DFT (PBEsol) run on Pd2Pt3 (C2/m), (001) surface plane, 13.1 Å film (remark: doubtful) finished: DOS within ~0.2 eV of EF = 1.735 states/eV per atom
LAK run on Zr2CN (P-3m1), P_C (site 2 of 2), 1 in 9 (remark: doubtful: it includes the strain energy of another functional's geometry) finished: energy of substitution = 0.55 eV
PBE+D3(BJ) run on cubic indium(III) arsenide (F-43m) finished: computed energy band gap = 0.00 eV [expt.: band gap 0.36 eV]
PET-OMat-S (machine-learned potential) run on tungsten dinitride (WN2) (P6_3/mmc), (11-20) surface plane, 8.7 Å film finished: surface energy per unit area = 3.22 J/m2